DFT results

Experimentally, AlP (F-43m) has a smallest direct gap of 3.56 eV (300 K). HSE06@PBE gives zinc-blende AlP (F-43m) a calculated Eg^dir of 4.290 eV.

r2SCANh predicts that Mg3CdZn4O8 (Pm) (+2% uniaxial strain along [001]) has a calculated Eg^dir of 2.181 eV.

In the lab, CuO2Sc (R-3m) shows an optical gap of 3.88 eV (3-layer polytype, powder, UV-vis absorption spectra). PBEsol predicts that rhombohedral CuO2Sc has a calculated Eg^dir of 2.214 eV.

HSE03 predicts that HfO4Sn (Cmmm) has a calculated Eg^dir of 3.498 eV.

When GeO2 (P42/mnm) is measured, the band gap is 4.68 eV (rutile, 10 K, optical absorption). r²SCAN predicts that tetragonal GeO2 has a calculated Eg^dir of 2.181 eV.

PBE+D3(BJ) predicts that BiNbC2 (P63mc) has a calculated Eg^dir of 0.966 eV.

HSE06 gives delafossite CuO2Y (R-3m) a calculated Eg^dir of 4.104 eV.

PBE gives HfO4Zr (Pmmn) (biaxial ε∥ = -0.8%, (001) plane) a calculated Eg^dir of 4.262 eV.

As measured, GaP (P63mc) has a band gap of 2.19 eV (nanostructure, film, 10 K, photoluminescence excitation). HSE06@PBE predicts that hexagonal GaP has a calculated Eg^dir of 2.254 eV.

HSE06@PBE gives CdO2Sn (P4mm) (at the lattice parameters of MgSnO2) a calculated Eg^dir of 1.559 eV.

PBE+D3(BJ) predicts that PtO2 (P63mc) has a calculated Eg^dir of 1.905 eV.

GLLB-SC gives Al2O6SrTi (R32) a calculated Eg^dir of 3.510 eV.

HSE06@PBE gives an isolated sheet of AsGeSe (in-plane uniaxial ε = -1%, ⊥ shortest lattice translation) a calculated Eg^dir of 2.573 eV.

PBEsol gives O4Sr2Ti (I4/mmm) (at the lattice parameters of Sr2HfO4) a calculated Eg^dir of 1.998 eV.

Experiment gives unstrained ZrO2 (monoclinic, P21/c) a smallest direct gap of 5.3 eV (electron energy loss spectroscopy). PBEsol predicts that anatase-type ZrO2 (I41/amd) (+3% biaxial strain in the (001) plane) has a calculated Eg^dir of 3.822 eV.

r²SCAN predicts that Al2GaInO6 (R3) has a calculated Eg^dir of 3.829 eV.